Relaxed structures from a DFT study of Te on Si's site in Si (Fd-3m); neutral

They can include metastable forms, forms that only their symmetry keeps from distorting, and reference structures, such as a clean host or a free molecule. Many lattices were held, and may come from another functional.

A supercell with the defect (63 Si and 1 Te atoms), relaxed in r2SCAN:
64
Lattice="0 0 10.8796 0 -10.8796 0 10.8796 0 0" pbc="T T T"
Te 0.679 -10.202 0.679
Si 6.119 -10.201 0.679
Si 3.433 -7.446 0.7
Si 8.804 -7.447 0.658
Si 0.679 -4.761 0.679
Si 6.119 -4.762 0.679
Si 3.434 -2.076 0.658
Si 8.804 -2.076 0.7
Si 4.766 -8.838 2.043
Si 2.042 -6.114 2.043
Si 7.47 -6.113 2.044
Si 4.767 -3.41 2.044
Si 10.195 -3.408 2.042
Si 7.472 -0.685 2.043
Si 10.022 -8.664 2.217
Si 2.216 -0.859 2.216
Si 3.434 -10.18 3.434
Si 8.804 -10.222 3.434
Si 6.121 -7.479 3.401
Si 0.7 -7.446 3.434
Si 3.401 -4.759 3.401
Si 8.837 -4.764 3.401
Si 0.658 -2.076 3.434
Si 6.116 -2.043 3.401
Si 2.043 -8.838 4.766
Si 7.47 -8.836 4.768
Si 4.757 -6.123 4.757
Si 10.193 -6.113 4.767
Si 2.044 -3.41 4.768
Si 7.481 -3.399 4.757
Si 4.767 -0.687 4.767
Si 10.195 -0.685 4.766
Si 0.679 -10.201 6.119
Si 6.119 -10.201 6.119
Si 3.401 -7.479 6.121
Si 8.837 -7.479 6.116
Si 0.679 -4.761 6.119
Si 6.119 -4.761 6.119
Si 3.401 -2.043 6.117
Si 8.837 -2.044 6.121
Si 4.767 -8.836 7.47
Si 10.195 -8.838 7.472
Si 2.044 -6.113 7.47
Si 7.481 -6.123 7.481
Si 4.757 -3.399 7.481
Si 10.193 -3.41 7.47
Si 2.042 -0.685 7.472
Si 7.47 -0.687 7.47
Si 3.433 -10.222 8.804
Si 8.804 -10.18 8.804
Si 6.116 -7.479 8.837
Si 0.658 -7.447 8.804
Si 3.401 -4.764 8.837
Si 8.837 -4.759 8.837
Si 0.7 -2.076 8.804
Si 6.121 -2.043 8.837
Si 2.216 -8.664 10.022
Si 10.021 -0.859 10.021
Si 7.472 -8.838 10.195
Si 4.767 -6.113 10.194
Si 10.195 -6.115 10.195
Si 2.042 -3.408 10.195
Si 7.47 -3.41 10.193
Si 4.766 -0.685 10.195

A supercell with the defect (215 Si and 1 Te atoms), relaxed in r2SCAN:
216
Lattice="0 0 16.3194 0 -16.3194 0 16.3194 0 0" pbc="T T T"
Te 0.705 -15.664 0.655
Si 6.126 -15.636 0.683
Si 11.55 -15.641 0.678
Si 3.445 -12.87 0.701
Si 8.839 -12.918 0.679
Si 14.251 -12.891 0.651
Si 0.682 -10.19 0.678
Si 6.138 -10.185 0.68
Si 11.553 -10.193 0.673
Si 3.401 -7.48 0.68
Si 8.841 -7.481 0.68
Si 14.278 -7.479 0.679
Si 0.677 -4.766 0.683
Si 6.131 -4.771 0.68
Si 11.545 -4.778 0.68
Si 3.435 -2.075 0.669
Si 14.23 -2.085 0.701
Si 8.84 -2.041 0.68
Si 4.77 -14.273 2.047
Si 10.194 -14.278 2.041
Si 7.484 -11.556 2.042
Si 2.044 -11.542 2.042
Si 12.908 -11.548 2.044
Si 4.764 -8.835 2.04
Si 10.197 -8.837 2.042
Si 15.638 -8.835 2.041
Si 2.04 -6.123 2.043
Si 7.486 -6.126 2.045
Si 12.916 -6.124 2.042
Si 10.195 -3.404 2.04
Si 15.633 -3.41 2.046
Si 7.483 -0.68 2.043
Si 12.902 -0.684 2.042
Si 4.777 -3.417 2.05
Si 15.501 -14.141 2.179
Si 2.223 -0.862 2.256
Si 14.251 -15.669 3.428
Si 3.445 -15.618 3.449
Si 8.839 -15.64 3.401
Si 0.71 -12.891 3.429
Si 6.129 -12.914 3.405
Si 11.558 -12.921 3.398
Si 3.406 -10.193 3.404
Si 8.841 -10.2 3.4
Si 14.281 -10.198 3.399
Si 0.681 -7.479 3.401
Si 6.122 -7.48 3.401
Si 11.56 -7.481 3.4
Si 3.4 -4.766 3.402
Si 8.84 -4.762 3.401
Si 14.274 -4.769 3.405
Si 0.659 -2.085 3.449
Si 6.126 -2.04 3.402
Si 11.553 -2.046 3.403
Si 2.044 -14.277 4.778
Si 7.484 -14.277 4.763
Si 12.908 -14.275 4.772
Si 4.76 -11.559 4.76
Si 10.199 -11.559 4.761
Si 15.635 -11.547 4.772
Si 2.041 -8.835 4.762
Si 7.481 -8.84 4.761
Si 12.919 -8.839 4.761
Si 4.761 -6.122 4.762
Si 10.2 -6.121 4.761
Si 15.637 -6.124 4.763
Si 2.044 -3.423 4.781
Si 7.482 -3.401 4.762
Si 12.919 -3.4 4.76
Si 4.783 -0.684 4.781
Si 10.195 -0.681 4.762
Si 15.637 -0.684 4.777
Si 0.682 -15.641 6.129
Si 6.138 -15.639 6.134
Si 11.553 -15.646 6.126
Si 3.406 -12.916 6.127
Si 8.841 -12.919 6.12
Si 14.281 -12.921 6.121
Si 0.687 -10.193 6.126
Si 6.123 -10.2 6.12
Si 11.562 -10.202 6.118
Si 3.401 -7.479 6.123
Si 8.84 -7.48 6.12
Si 14.279 -7.481 6.12
Si 0.68 -4.778 6.134
Si 6.12 -4.76 6.12
Si 11.56 -4.763 6.12
Si 3.401 -2.041 6.12
Si 8.839 -2.041 6.123
Si 14.276 -2.046 6.127
Si 4.764 -14.28 7.484
Si 10.197 -14.278 7.482
Si 15.638 -14.278 7.485
Si 2.041 -11.557 7.485
Si 7.481 -11.558 7.48
Si 12.919 -11.559 7.48
Si 4.761 -8.839 7.48
Si 10.2 -8.84 7.479
Si 15.638 -8.837 7.482
Si 2.04 -6.126 7.489
Si 7.479 -6.119 7.48
Si 12.918 -6.121 7.48
Si 4.759 -3.4 7.483
Si 10.199 -3.401 7.48
Si 15.64 -3.404 7.484
Si 2.043 -0.683 7.484
Si 7.486 -0.68 7.489
Si 12.917 -0.681 7.485
Si 3.401 -15.64 8.84
Si 8.841 -15.639 8.838
Si 14.278 -15.64 8.84
Si 0.681 -12.918 8.84
Si 6.122 -12.918 8.839
Si 11.56 -12.919 8.839
Si 3.401 -10.197 8.841
Si 8.84 -10.199 8.84
Si 14.279 -10.2 8.839
Si 0.68 -7.481 8.838
Si 6.12 -7.479 8.84
Si 11.559 -7.48 8.839
Si 3.401 -4.76 8.841
Si 8.839 -4.76 8.84
Si 14.278 -4.762 8.839
Si 0.68 -2.041 8.84
Si 6.12 -2.041 8.841
Si 11.557 -2.041 8.84
Si 2.04 -14.277 10.196
Si 7.486 -14.275 10.193
Si 12.916 -14.278 10.195
Si 4.761 -11.557 10.197
Si 10.2 -11.558 10.198
Si 15.637 -11.556 10.195
Si 2.04 -8.83 10.193
Si 7.479 -8.839 10.2
Si 12.918 -8.84 10.198
Si 4.76 -6.119 10.2
Si 10.199 -6.119 10.2
Si 15.635 -6.126 10.193
Si 2.038 -3.4 10.199
Si 7.479 -3.4 10.2
Si 12.917 -3.401 10.197
Si 4.76 -0.678 10.199
Si 10.19 -0.68 10.193
Si 15.636 -0.68 10.196
Si 6.131 -15.64 11.548
Si 11.545 -15.639 11.541
Si 0.68 -10.185 11.541
Si 0.68 -4.771 11.548
Si 0.677 -15.637 11.553
Si 3.4 -12.918 11.553
Si 8.84 -12.918 11.557
Si 14.274 -12.915 11.55
Si 6.12 -10.2 11.559
Si 11.56 -10.2 11.557
Si 3.401 -7.478 11.559
Si 8.839 -7.48 11.559
Si 14.278 -7.481 11.557
Si 6.12 -4.76 11.559
Si 11.559 -4.76 11.559
Si 3.4 -2.04 11.559
Si 8.838 -2.041 11.559
Si 14.278 -2.04 11.553
Si 4.777 -14.269 12.902
Si 10.195 -14.28 12.915
Si 15.633 -14.273 12.909
Si 7.482 -11.557 12.919
Si 12.919 -11.559 12.919
Si 2.044 -11.538 12.896
Si 4.759 -8.837 12.92
Si 10.199 -8.839 12.918
Si 15.64 -8.835 12.916
Si 2.038 -6.121 12.92
Si 7.479 -6.119 12.92
Si 12.917 -6.122 12.919
Si 4.758 -3.398 12.922
Si 10.197 -3.4 12.92
Si 15.629 -3.417 12.902
Si 2.036 -0.676 12.917
Si 7.481 -0.679 12.92
Si 12.898 -0.684 12.896
Si 3.435 -15.65 14.245
Si 14.23 -15.618 14.235
Si 0.659 -12.87 14.235
Si 0.691 -2.075 14.244
Si 8.84 -15.64 14.278
Si 6.126 -12.918 14.28
Si 11.553 -12.916 14.274
Si 3.401 -10.199 14.279
Si 8.839 -10.197 14.278
Si 14.276 -10.193 14.274
Si 0.68 -7.48 14.278
Si 6.12 -7.478 14.278
Si 11.557 -7.479 14.278
Si 3.4 -4.76 14.279
Si 8.838 -4.76 14.278
Si 14.278 -4.766 14.28
Si 6.12 -2.04 14.279
Si 11.559 -2.041 14.279
Si 2.223 -14.064 15.457
Si 15.423 -0.863 15.457
Si 7.483 -14.276 15.639
Si 12.902 -14.277 15.636
Si 10.195 -11.557 15.638
Si 4.783 -11.538 15.636
Si 15.637 -11.542 15.636
Si 2.043 -8.835 15.637
Si 7.486 -8.83 15.639
Si 12.917 -8.835 15.638
Si 4.76 -6.121 15.641
Si 10.19 -6.126 15.639
Si 15.636 -6.123 15.639
Si 2.036 -3.403 15.643
Si 7.481 -3.4 15.641
Si 12.898 -3.423 15.636
Si 4.763 -0.676 15.643
Si 10.195 -0.683 15.637

A supercell with the defect (63 Si and 1 Te atoms), relaxed in HSE06 with r2SCAN's correction to the forces for the k-mesh:
64
Lattice="0 0 10.8634 0 -10.8634 0 10.8634 0 0" pbc="T T T"
Te 0.685 -10.191 0.673
Si 6.111 -10.185 0.678
Si 3.43 -7.434 0.701
Si 8.795 -7.437 0.656
Si 0.68 -4.754 0.678
Si 6.112 -4.755 0.678
Si 3.429 -2.071 0.658
Si 8.792 -2.072 0.7
Si 4.759 -8.821 2.042
Si 2.039 -6.102 2.042
Si 7.461 -6.103 2.042
Si 4.76 -3.402 2.042
Si 10.18 -3.401 2.042
Si 7.46 -0.681 2.041
Si 10.017 -8.659 2.205
Si 2.209 -0.851 2.214
Si 3.43 -10.163 3.429
Si 8.795 -10.207 3.426
Si 6.115 -7.467 3.396
Si 0.702 -7.437 3.426
Si 8.825 -4.757 3.396
Si 3.398 -4.75 3.396
Si 0.657 -2.072 3.429
Si 6.108 -2.04 3.396
Si 2.04 -8.822 4.762
Si 7.461 -8.821 4.761
Si 4.75 -6.112 4.752
Si 10.179 -6.103 4.761
Si 2.041 -3.401 4.762
Si 7.469 -3.392 4.752
Si 4.759 -0.683 4.762
Si 10.18 -0.682 4.761
Si 0.68 -10.185 6.11
Si 6.112 -10.186 6.109
Si 3.398 -7.467 6.114
Si 8.825 -7.467 6.107
Si 0.68 -4.755 6.109
Si 6.111 -4.753 6.11
Si 3.397 -2.039 6.107
Si 8.825 -2.04 6.113
Si 4.76 -8.821 7.462
Si 10.18 -8.822 7.462
Si 2.041 -6.102 7.462
Si 7.469 -6.112 7.472
Si 4.749 -3.391 7.472
Si 10.179 -3.402 7.461
Si 2.039 -0.681 7.463
Si 7.459 -0.683 7.462
Si 3.429 -10.206 8.792
Si 8.792 -10.163 8.791
Si 6.108 -7.467 8.823
Si 0.657 -7.434 8.791
Si 3.397 -4.756 8.824
Si 8.825 -4.75 8.823
Si 0.7 -2.072 8.792
Si 6.114 -2.039 8.824
Si 2.209 -8.649 10.013
Si 10.007 -0.851 10.012
Si 7.46 -8.822 10.182
Si 4.759 -6.102 10.181
Si 10.18 -6.102 10.182
Si 2.039 -3.4 10.183
Si 7.459 -3.402 10.18
Si 4.758 -0.681 10.183

A supercell with the defect (63 Si and 1 Te atoms), relaxed in PBEsol with r2SCAN's correction to the forces for the k-mesh:
64
Lattice="0 0 10.8716 0 -10.8716 0 10.8716 0 0" pbc="T T T"
Si 3.434 -2.075 0.646
Te 0.657 -10.17 0.702
Si 6.119 -10.195 0.676
Si 3.433 -7.445 0.701
Si 8.792 -7.433 0.652
Si 0.683 -4.76 0.676
Si 6.112 -4.753 0.68
Si 8.804 -2.074 0.701
Si 4.767 -8.83 2.041
Si 2.043 -6.108 2.042
Si 7.462 -6.103 2.045
Si 4.759 -3.4 2.047
Si 10.189 -3.407 2.041
Si 7.467 -0.684 2.042
Si 2.21 -0.851 2.198
Si 9.98 -8.621 2.251
Si 3.433 -10.17 3.426
Si 8.792 -10.22 3.439
Si 6.12 -7.473 3.398
Si 0.707 -7.433 3.439
Si 3.4 -4.756 3.398
Si 8.833 -4.761 3.398
Si 0.658 -2.074 3.426
Si 6.115 -2.041 3.398
Si 2.043 -8.829 4.763
Si 7.462 -8.827 4.769
Si 4.753 -6.118 4.753
Si 10.186 -6.102 4.769
Si 2.043 -3.405 4.764
Si 7.477 -3.394 4.753
Si 4.764 -0.684 4.763
Si 10.188 -0.684 4.763
Si 0.683 -10.195 6.111
Si 6.112 -10.192 6.119
Si 3.4 -7.473 6.116
Si 8.833 -7.474 6.111
Si 0.679 -4.753 6.119
Si 6.119 -4.76 6.111
Si 3.404 -2.045 6.107
Si 8.832 -2.041 6.115
Si 4.759 -8.824 7.472
Si 10.189 -8.83 7.464
Si 2.043 -6.108 7.467
Si 7.477 -6.118 7.478
Si 4.756 -3.397 7.474
Si 10.183 -3.4 7.472
Si 2.045 -0.686 7.461
Si 7.467 -0.684 7.467
Si 3.434 -10.225 8.797
Si 8.804 -10.17 8.798
Si 6.115 -7.474 8.831
Si 0.658 -7.445 8.798
Si 3.404 -4.764 8.827
Si 8.832 -4.756 8.831
Si 0.713 -2.075 8.797
Si 6.123 -2.045 8.827
Si 2.21 -8.674 10.021
Si 10.032 -0.851 10.02
Si 7.468 -8.829 10.187
Si 4.764 -6.108 10.187
Si 10.188 -6.109 10.187
Si 2.045 -3.411 10.186
Si 7.467 -3.405 10.187
Si 4.77 -0.686 10.186

A supercell with the defect (63 Si and 1 Te atoms), relaxed in PBEsol with r2SCAN's correction to the forces for the k-mesh:
64
Lattice="0 0 10.8716 0 -10.8716 0 10.8716 0 0" pbc="T T T"
Te 0.68 -10.193 0.679
Si 6.116 -10.193 0.679
Si 3.434 -7.44 0.704
Si 8.799 -7.44 0.653
Si 0.68 -4.757 0.679
Si 6.116 -4.757 0.679
Si 3.434 -2.075 0.653
Si 8.799 -2.075 0.704
Si 4.764 -8.828 2.043
Si 2.042 -6.105 2.043
Si 7.466 -6.107 2.045
Si 4.763 -3.404 2.045
Si 10.187 -3.405 2.043
Si 7.464 -0.683 2.043
Si 10.013 -8.654 2.217
Si 2.215 -0.856 2.217
Si 3.434 -10.168 3.432
Si 8.799 -10.218 3.432
Si 6.119 -7.473 3.399
Si 0.706 -7.44 3.432
Si 3.401 -4.754 3.399
Si 8.831 -4.761 3.399
Si 0.655 -2.075 3.432
Si 6.113 -2.042 3.399
Si 2.042 -8.828 4.766
Si 7.466 -8.826 4.765
Si 4.753 -6.117 4.755
Si 10.185 -6.107 4.765
Si 2.043 -3.404 4.765
Si 7.476 -3.394 4.755
Si 4.763 -0.684 4.765
Si 10.187 -0.683 4.766
Si 0.68 -10.193 6.114
Si 6.116 -10.193 6.114
Si 3.401 -7.473 6.118
Si 8.831 -7.473 6.111
Si 0.68 -4.757 6.114
Si 6.116 -4.757 6.114
Si 3.401 -2.042 6.111
Si 8.831 -2.042 6.118
Si 4.763 -8.826 7.467
Si 10.187 -8.828 7.466
Si 2.043 -6.107 7.467
Si 7.476 -6.117 7.477
Si 4.753 -3.394 7.477
Si 10.185 -3.404 7.467
Si 2.042 -0.683 7.466
Si 7.466 -0.684 7.467
Si 3.434 -10.218 8.797
Si 8.799 -10.168 8.797
Si 6.113 -7.473 8.83
Si 0.655 -7.44 8.797
Si 3.401 -4.761 8.83
Si 8.831 -4.754 8.83
Si 0.706 -2.075 8.797
Si 6.119 -2.042 8.83
Si 2.215 -8.654 10.015
Si 10.013 -0.856 10.015
Si 7.464 -8.828 10.189
Si 4.763 -6.107 10.187
Si 10.187 -6.105 10.189
Si 2.042 -3.405 10.189
Si 7.466 -3.404 10.187
Si 4.764 -0.683 10.189
